DFT results

* CaIrGa4 in Pmma, orthorhombic: TM density of states within about 0.4 eV of the Fermi level 0.256 states/eV per atom
* Ti4NiCu in P4/mmm, tetragonal: MS-PBEl density of states within about 0.4 eV of the Fermi level 0.746 states/eV per atom
* YbHg2 in P6/mmm, hexagonal, substitutional Sc on the Yb site, 1-in-12 replacement: vdW-DF2 density of states within about 0.4 eV of the Fermi level 0.594 states/eV per atom
* Mg4Rh7As6 in Im-3m, cubic, neutral missing Rh atom (4-fold site), 34 atoms per supercell: OFR2 density of states within about 0.4 eV of the Fermi level 0.362 states/eV per atom
* Y3PdNiCuAl3 in P3, trigonal: HSE06 density of states within about 0.4 eV of the Fermi level 0.541 states/eV per atom
* HfCu4Zn4 in I4/mmm, tetragonal, substitutional In on the Zn site, 1-in-12 replacement: r2SCAN density of states within about 0.4 eV of the Fermi level 0.307 states/eV per atom
* YZnGa5 in P4/mmm, tetragonal, neutral Y self-interstitial, 28 atoms per supercell: HSE06 density of states within about 0.4 eV of the Fermi level 0.282 states/eV per atom
* MnPd4Pt in C2/m, monoclinic: r2SCAN (remark: not the ground state) density of states within about 0.4 eV of the Fermi level 0.947 states/eV per atom, spin polarisation near the Fermi level -2.00 %, shear modulus (Hill average) 61.34 GPa, Young's modulus (Hill average) 165.4 GPa, largest spin moment on one atom 4.307 μB, energy of mixing from MnPt5 and MnPd5 in the C2/m structure -18.16 meV/atom
* Ca2Ir4NiP3 in P-4m2, tetragonal, substitutional Cu on the Ir site (site 3 of 3), 1-in-12 replacement: r2SCAN density of states within about 0.4 eV of the Fermi level 0.481 states/eV per atom
* ZrFe4Al8 in C2/m, monoclinic: HISS density of states within about 0.4 eV of the Fermi level 0.294 states/eV per atom, spin polarisation near the Fermi level -22.46 %, largest spin moment on one atom 2.600 μB
* K2LaRuO6 in Fm-3m, cubic, substitutional Ba on the K site, 1-in-6 replacement: r2SCAN density of states within about 0.4 eV of the Fermi level 0.549 states/eV per atom
* CeRuSiH in P4/nmm, tetragonal: HSE06 density of states within about 0.4 eV of the Fermi level 0.274 states/eV per atom, spin polarisation near the Fermi level 16.81 %, largest spin moment on one atom 0.895 μB [expt.: ordered moment = 1.68 μB (for Ce, 1.5 K, neutron powder diffraction)]
* Sc2SbSe in Pnma: optPBE-vdW density of states within about 0.4 eV of the Fermi level 0.535 states/eV per atom
* YCo2Zn10 in C2/m, monoclinic, neutral Zn on the Co site, 26 atoms per supercell: r2SCAN density of states within about 0.4 eV of the Fermi level 0.355 states/eV per atom, spin polarisation near the Fermi level -10.31 %, net spin moment of the cell 4.803 μB, largest spin moment on one atom 1.669 μB
* Ba2PdAg3Sb4 in P-4m2, tetragonal, neutral interstitial H atom, 30 atoms per supercell: r2SCAN+SOC (remark: doubtful) density of states within about 0.4 eV of the Fermi level 0.352 states/eV per atom
* Nb2RhAl3 in P63/mmc, hexagonal, neutral missing Nb atom, 36 atoms per supercell: HSE06 density of states within about 0.4 eV of the Fermi level 0.453 states/eV per atom
* Sr2IrGa2 in C2/m, monoclinic, neutral missing Sr atom (next to 5 Ga and 3 Ir), 30 atoms per supercell: r2SCAN density of states within about 0.4 eV of the Fermi level 0.633 states/eV per atom
* B5N4As in Imm2, orthorhombic, substitutional Zn on the B site (next to 3 N), 1-in-25 replacement: HISS (remark: doubtful: the cell isn't fully relaxed) density of states within about 0.4 eV of the Fermi level 0.030 states/eV per atom
* CaCuF5 in C2/c, monoclinic, substitutional Na on the Ca site, 1-in-4 replacement: PBEsol (remark: not the ground state) density of states within about 0.4 eV of the Fermi level 0.328 states/eV per atom, spin polarisation near the Fermi level 45.45 %, net spin moment of the cell 2.935 μB, largest spin moment on one atom 0.453 μB
* CaCoGa4 in Cmcm, orthorhombic: HSE06 density of states within about 0.4 eV of the Fermi level 0.375 states/eV per atom
* Au12CuIn3 in P4/mmm, neutral Cu-on-In antisite (site 1 of 2), 32-atom cell: HSE06 density of states within about 0.4 eV of the Fermi level 0.265 states/eV per atom
* MgFeRh4Al2 in P4/mmm, tetragonal: PBEsol density of states within about 0.4 eV of the Fermi level 0.329 states/eV per atom, spin polarisation near the Fermi level -5.40 %, largest spin moment on one atom 3.194 μB
* Y3GeC (100) in Cmcm, orthorhombic, 7.4 Å thick film: HSE06 density of states within about 0.4 eV of the Fermi level 0.408 states/eV per atom
* Mg3ZrCu8 in P3m1, trigonal, substitutional Zn on the Cu site (site 1 of 4), 1-in-24 replacement: r2SCAN density of states within about 0.4 eV of the Fermi level 0.402 states/eV per atom